Computed values

Q: What does r²SCAN give for the (11-20) surface plane of CaMgGe₂Si₂ (R3m) (d_slab = 3.8 Å) (remark: doubtful: it includes the strain energy of another functional's geometry)?
A: The γ_surf is 0.77 J/m^2.

Q: What does HSE06@PBE give for MgCdZn₆O₈ (Cm)?
A: The calculated electronic band gap is 2.55 eV.

Q: What does PBE give for the (110) surface plane of rock-salt calcium monoselenide (Fm-3m) (d_slab = 10.5 Å)?
A: The E_vac − E_CBM is 2.58 eV.
Measurements on CaSe (Fm-3m) find an electron affinity of 2.32 eV (temperature dependence of conductivity and thermionic emission).

Task: estimate the r²SCAN result for a neutral iodine vacancy in hexagonal lithium iodate (30-atom supercell).
Answer: total magnetization of the cell 1 μ_B and maximum site-projected spin moment 0.372 μ_B

Q: What does r²SCAN give for Cs3KCl4 (Im-3m)?
A: The calculated electronic band gap is 5.47 eV.

Task: estimate the vdW-DF-C09 result for a bismuth substitutional on lead in PbCdTe₂ (R-3m) (substitution level 1/7) (remark: doubtful: it includes the strain energy of another functional's geometry).
Answer: energy of substitution 0.37 eV

Q: What does rSCAN give for BeZn₃S₄ (R3m)?
A: The calculated width of the largest electronic gap close to EF is 3.170 eV and the calculated energy separation between the highest filled and lowest empty states is 3.170 eV.

Task: estimate the PBE result for PdCo₃Si₈ (Cmmm).
Answer: calculated electronic band gap 0.00 eV

Q: What does HSEsol give for neutral interstitial hydrogen in MgZn₃Te₄ (P-43m) (32-atom supercell)?
A: The maximum site-projected spin moment is 0.223 μ_B.

Q: What does r²SCAN give for WMoSi₄ (Cmme)?
A: The near-Fermi-level density of states (DOS, window half-width ≈ 0.4 eV) is 0.096 states/eV per atom.

Task: estimate the LDA result for a 2D sheet of BiSb₅Se₂Te₇ (Cm) (1-layer).
Answer: hole effective mass mh* harmonically averaged over directions 0.383 m₀

Q: What does PET-OMat-S (machine-learned potential) give for the (11-20) surface plane of CoNiCu (P3m1) (d_slab = 3.7 Å)?
A: The γ_surf is 2.20 J/m^2.